{"compound": "Ru2Cu3", "space_group": "R-3m", "method": "r2SCAN+rVV10", "formation energy from the elements [eV per atom]": 0.14}
{"compound": "Ge2Hg2STe3", "space_group": "P4/mmm, #123", "method": "SevenNet-0 (machine-learned potential)", "formation energy from the elements [eV per atom]": -0.07}
{"compound": "PbTeWO6", "space_group": "P3, #143", "method": "DFT-r2SCAN", "formation energy from the elements [eV per atom]": -1.72}
{"compound": "SrGeH6", "space_group": "R-3m, #166", "method": "DFT-PBEsol", "formation energy from the elements [eV per atom]": -0.08}
{"compound": "zirconium vanadium selenide ZrV3Se8", "space_group": "R-3m, #166", "method": "rev-vdW-DF2", "formation energy from the elements [eV per atom]": -0.82}
{"compound": "Ba-Li-Cd-Au compound Ba3Li3CdAu4", "space_group": "Cm, #8", "method": "WC", "remark": "doubtful: it includes the strain energy of another functional's geometry", "formation energy from the elements [eV per atom]": -0.56}
{"compound": "beryllium mercury zinc selenide BeHgZn2Se4", "space_group": "R3m, #160", "method": "PET-OMAD-S (machine-learned potential)", "formation energy from the elements [eV per atom]": -0.53}
{"compound": "zirconium ditelluride", "space_group": "P6_3mc, #186", "measured": "ZrTe2 (P-3m1): formation enthalpy = -294.1 kJ/mol (powder, 298.15 K, fluorine combustion calorimetry)", "method": "rev-vdW-DF2", "formation energy from the elements [eV per atom]": -0.88}
{"compound": "Pt-Rh-Ni-Al compound PtRhNiAl3", "space_group": "P4mm, #99", "method": "DFT-r2SCAN", "formation energy from the elements [eV per atom]": -0.93}
{"compound": "LiVC2O6", "space_group": "R-3, #148", "method": "DFT-HSE06", "remark": "doubtful: it includes the strain energy of another functional's geometry", "formation energy from the elements [eV per atom]": -1.95}
{"compound": "Cd2Si2PAs3", "space_group": "Cm", "system": "P1 order with 50% unlike pairs", "method": "DFT-PBEsol", "formation energy from the elements [eV per atom]": -0.03}
{"compound": "SrCuAsF", "space_group": "P4/nmm, #129", "method": "DFT-PBEsol", "formation energy from the elements [eV per atom]": -1.78}
{"compound": "Ge4P5N3", "space_group": "R3, #146", "method": "DFT-PBEsol", "formation energy from the elements [eV per atom]": 0.16}
{"compound": "RaAg2SiTe4", "space_group": "I222, #23", "method": "SCAN", "remark": "doubtful: it includes the strain energy of another functional's geometry", "formation energy from the elements [eV per atom]": -0.56}
{"compound": "HfVSi", "space_group": "P-62m", "method": "r2SCAN+rVV10", "remark": "doubtful: it includes the strain energy of another functional's geometry", "formation energy from the elements [eV per atom]": -0.71}
{"compound": "GePtO4", "space_group": "I4_1md, #109", "method": "DFT-HSE06", "formation energy from the elements [eV per atom]": -1.15}
{"compound": "calcium ruthenium copper oxide Ca2RuCuO6", "space_group": "R3, #146", "method": "DFT-r2SCAN", "remark": "doubtful: it includes the strain energy of another functional's geometry", "formation energy from the elements [eV per atom]": -1.93}
{"compound": "Ti-Cu compound Ti2Cu3", "space_group": "Cmcm, #63", "measured": "Ti2Cu3 (P4/nmm): formation enthalpy = -46.8 kJ/mol (calorimetry)", "method": "DFT-PBEsol", "formation energy from the elements [eV per atom]": -0.10}
{"compound": "BeSnPAs", "space_group": "I2_12_12_1, #24", "method": "PET-OMat-S (machine-learned potential)", "formation energy from the elements [eV per atom]": -0.21}
{"compound": "tin bismuth zirconium oxide SnBi2ZrO6", "space_group": "R3, #146", "method": "MACE-MPA-0+D3(BJ) (machine-learned potential)", "formation energy from the elements [eV per atom]": -1.98}
{"compound": "Ca-Mg-Hg-Ga compound Ca2MgHg4Ga3", "space_group": "P-4m2, #115", "method": "r2SCAN+SOC", "formation energy from the elements [eV per atom]": -0.40}
{"compound": "Sn6Si3C", "space_group": "I-4m2, #119", "method": "DFT-r2SCAN", "formation energy from the elements [eV per atom]": 0.41}
{"compound": "VMnGaC", "space_group": "P-6m2", "method": "PET-OMat-S (machine-learned potential)", "formation energy from the elements [eV per atom]": -0.36}
{"compound": "chalcopyrite silver aluminium sulfide", "method": "DFT (LDA)", "formation energy from the elements [eV per atom]": -0.84}